orthorhombic CaZrO3 by r2SCANh -> volume per atom 12.8 Å³/atom; vs measured: volume = 12.87 Å³/atom (diffraction)